Calculated properties

Formula	Symmetry	Case	Method	Remark	Result	experiment
TaNbP2	P-6m2	+1.5% biaxial strain in the (0001) plane	PET-OMat-S (machine-learned potential)	-	energy difference ΔE with respect to the unstrained lattice 7.378 meV per atom; average in-plane stress (tensile positive) 4.806 GPa	-
rhombohedral Al$_2$LaO$_6$Y	R32	-3% [0001] uniaxial strain, lateral dimensions fixed	MACE-MPA-0 (machine-learned potential)	-	energy difference ΔE with respect to the unstrained lattice 11.93 meV per atom; uniaxial stress (tension positive) -12.16 GPa	-
tetragonal ordered Zr$_{0.4}$Ti$_{0.6}$N	I4/mmm	-	DFT-r2SCAN	-	E$_f$ -1.91 eV/atom	-
NaLiNb2O6	R3	+1% biaxial strain in the (0001) plane	PW91	doubtful	m$_h$* (harmonic average over directions) 3.123 m_e	-
hexagonal AgAuIn$_2$Pd$_2$	P$\bar{6}$m2	-	DFT-PBE	doubtful	electronic density of states near the Fermi level (within about 0.2 eV) 0.371 states/eV per atom	-
rhombohedral Ga$_2$InN$_3$	R3	under uniaxial strain of +1.6% in the [0001] direction	PET-OMat-S (machine-learned potential)	-	atomic volume 13.3 Å3/atom	-
rhombohedral ordered HgS$_{0.5}$Se$_{0.5}$	R$\bar{3}$m	-	DFT-PBE	-	atomic volume 23.0 Å3/atom	-
cubic BP	-	-	revPBE	-	theoretical minimum direct band gap 3.406 eV	BP (F-43m): smallest direct gap = 4.25 eV (film, photo- and electroreflectance)
Cl$_2$InTe$_2$Y	-	two-dimensional crystal	DFT-PBE	doubtful	E$_{vac}$ − E$_{VBM}$ 5.75 eV	-
tetragonal HfO$_6$SnSr$_2$	I4/m	-	vdW-DF	doubtful	m$_h$* (harmonic average over directions) 2.207 m_e	-
rhombohedral SSe$_2$Te$_2$Zn$_5$	R3m	under uniaxial strain of +2.4% in the [11$\bar{2}$0] direction	PBE+D3(BJ)	-	theoretical minimum direct band gap 0.282 eV	-
trigonal Ge$_2$Sc$_2$Te$_5$	P3m1	ordered P3m1 structure with 36% unlike-atom pairs	rev-vdW-DF2	-	electronic density of states near the Fermi level (within about 0.4 eV) 0.238 states/eV per atom; ΔE relative to the P$\bar{3}$m1 ordered structure (29% unlike pairs) 3.776 meV per atom	-